According to WC, manganite (HMnO2) (at 16 GPa) has a maximum site-projected spin moment of 3.288 μB.

At the PBEsol+U level, tetragonal K2MnF4 (potassium tetrafluoromanganate(II)) (space group I4/mmm) (-0.75% uniaxial strain along [110]) shows a maximum site-projected spin moment of 4.624 μB. Experiment gives unstrained K2MnF4 (tetragonal, I4/mmm) an ordered moment of 4.5 μB (for Mn, neutron diffraction).

At the PBE+U level, orthorhombic CoTeO3 (cobalt tellurite) (space group Pnma) shows a maximum site-projected spin moment of 2.730 μB.

According to LDA+U, orthorhombic CrSBr (chromium sulfide bromide) (space group Pmmn) has a maximum site-projected spin moment of 2.996 μB. In the lab, it shows an ordered moment of 3.09 μB (orthorhombic FeOCl-type, for Cr, 1.8 K, neutron powder diffraction).

According to DFT-r2SCAN, Mn2NiO3 (space group P-3m1) has a maximum site-projected spin moment of 4.136 μB.

According to DFT-HSE06, cubic SrVO3 (space group Pm-3m) (on the lattice of SrMoO3) has a maximum site-projected spin moment of 0.951 μB.

According to PBE+U, rhombohedral Li2V3SeO8 (space group R-3m) has a maximum site-projected spin moment of 1.780 μB.

According to DFT-r2SCAN, monoclinic Sr3CuCrO6 (space group C2/c) has a maximum site-projected spin moment of 2.710 μB.

At the HSE06@PBE level, Rb2LiMoF6 (space group Fm-3m) shows a maximum site-projected spin moment of 2.443 μB.

At the PBE+D3(BJ) level, trigonal HfZrVS6 (space group P3m1) shows a maximum site-projected spin moment of 1.148 μB.

According to DFT-PBE, cubic rubidium manganese fluoride (on the lattice of RbVF3) has a maximum site-projected spin moment of 4.494 μB.

At the DFT-PBE level, orthorhombic Sr4CoPd4P5 (space group Cmcm) shows a maximum site-projected spin moment of 0.470 μB.

According to TASK, MnPS3 (space group C2/m) has a maximum site-projected spin moment of 4.418 μB. As measured, MnPS3 (C2/m) has an ordered moment of 4.43 μB (monoclinic layered, antiferromagnetic, for Mn, neutron powder diffraction).

According to DFT-PBE, tetragonal Mn5CuSb2 (space group I4/mcm) has a maximum site-projected spin moment of 3.190 μB.

According to DFT-PBE, wolframite nickel tungstate (spins ferromagnetic) has a maximum site-projected spin moment of 1.544 μB. Measurements on NiWO4 (P2/c) find an ordered moment of 2.25 μB (single crystal, for Ni, single-crystal neutron diffraction).

According to DFT-r2SCAN, stannite Cu2CoSiS4 (remark: not the ground state) has a maximum site-projected spin moment of 2.346 μB.

At the DFT-PBE level, NiAs-type chromium monotelluride (space group P63/mmc) (spins alternating (0001) planes) shows a maximum site-projected spin moment of 2.946 μB. In experiments on CrTe (NiAs type, P63/mmc), the ordered moment is 2.45 μB (for Cr).

At the DFT-r2SCAN level, orthorhombic Ag4CrO4 (space group Cmcm) shows a maximum site-projected spin moment of 1.670 μB.

According to DFT-PBE, Y2Fe17B3 (space group R-3m) has a maximum site-projected spin moment of 2.630 μB.

At the DFT-r2SCAN level, trigonal LiZnNiF6 (space group P-31c) shows a maximum site-projected spin moment of 1.040 μB.

At the DFT-r2SCAN level, tetragonal Ba2FeWO6 (space group I4/mmm) shows a maximum site-projected spin moment of 3.670 μB. In experiments on Ba2FeWO6 (I4/m), the ordered moment is 3.49 μB (for Fe, 10 K, neutron powder diffraction).

According to DFT-r2SCAN, orthorhombic NaCoSiO4 (space group Pnma) has a maximum site-projected spin moment of 3.030 μB.

According to HSEsol, EuSrO2 (space group P2/m) (+3.6% uniaxial strain along [001], other dimensions held) has a maximum site-projected spin moment of 6.773 μB.

According to DFT-PBE, Ta3FeB8 (space group P6/mmm) has a maximum site-projected spin moment of 0.000 μB.